Computed values

Pt2AsP3 (space group P21) by HSE06 => calculated band gap E_g 1.30 eV
Nb7Ir22Zn7 (space group C2/m) by r²SCAN => volume 14.7 Å³/atom
BaSr3Ga2Nb2O12 (space group Ibam) by r²SCAN => density 6.10 g cm⁻³, energy above the convex hull of competing phases 3 meV/atom, cohesion energy 5.97 eV per atom
Ga2ZnSiAs4 (space group I-42m) by r2SCAN+rVV10 => calculated direct gap E_g^dir 1.35 eV
GaSiS(0001) surface (space group R-3m) by r2SCAN+rVV10 => ionization potential 5.59 eV
Cr3Ir2Au2 (space group I4/mmm), (001) surface, slab: large by RPBE => ΔE_CO* (RPBE) -0.18 eV
Re2V2TaHf (space group Imm2) by r²SCAN => formation energy from the elements -0.41 eV per atom
Hf12O23(130) surface (space group Cm) by r²SCAN => E_surf 1.11 J/m^2
Ni2CuZn2Si (space group P4/mmm), (111) surface, no spin by r²SCAN => workfunction 4.60 eV
NaNi2Al2SbSi2O12 (space group P-1) by r2SCAN+U => volume 11.7 Å³/atom
Hg3Zn3Se4S2 (space group P-421m) by DD-r2SCANH with spin-orbit coupling => excess of the smallest direct bandgap over the fundamental bandgap at the DD-r2SCANH level 0.00 eV
Cs2Rb2Ge4Nb2O15 (space group C2) by r²SCAN => formation energy from the elements -2.20 eV per atom
β-sodium metagallate(100) surface by r²SCAN => ionization potential 5.14 eV
Th2N2Te (space group I4/mmm) by HSE06 => volume 21.9 Å³/atom [experimental value: volume 21.81 Å³/atom (diffraction)]
Ag14Pd3Ca2 (space group R-3m) by r²SCAN => formation energy from the elements -0.16 eV per atom
CsK2Sc9Te12 (space group C2/m) by r2SCAN+rVV10 => bulk modulus K 47 GPa